{"formula": "NbVO4", "sg": "P21/c, #14", "xc": "PET-OMat-S (machine-learned potential)", "average volume per atom [Å3/atom]": 11.7}
{"formula": "GeSi3O8", "sg": "P3m1", "xc": "AM05", "average volume per atom [Å3/atom]": 18.4}
{"formula": "ScLaSi2O7", "sg": "C2, #5", "case": "fixed LaLuSi2O7 cell", "xc": "vdW-DF-cx", "theoretical minimum direct energy gap [eV]": 4.561}
{"formula": "platinum(IV) sulfide", "case": "ultrathin sheet, fixed PtSe2 cell", "xc": "DFT (PBE)", "average nearest-neighbor distance [Å]": 2.442, "separation of the outermost nuclei along the surface normal [Å]": 2.265, "mean distance d_avg of the 3 nearest atoms from the S site [Å]": 2.442}
{"formula": "Al3GaMg2O8", "sg": "Cm, #8", "case": "[010] axis strained uniaxially by +0.75%", "xc": "DFT (PBEsol)", "electron band mass [m_e]": 0.33}
{"formula": "MoNbAl4", "sg": "P2", "case": "at 7.5 GPa", "xc": "DFT (PBE)", "theoretical bandgap [eV]": 0.00}
{"formula": "O'3-sodium nickelate", "sg": "C2/m, #12", "case": "biaxially strained by -3.6% in the (001) plane", "xc": "SevenNet-l3i5 (machine-learned potential)", "average volume per atom [Å3/atom]": 9.7, "experiment": "unstrained NaNiO2 (C2/m): volume = 9.98 Å³/atom (diffraction)"}
{"formula": "Al2PAs", "sg": "P-4m2", "case": "+4.5% shear strain between [001] and [110]", "xc": "GFN1-xTB (tight binding)", "strain energy [meV per atom]": 5.790, "shearing stress (τ) [GPa]": 1.927}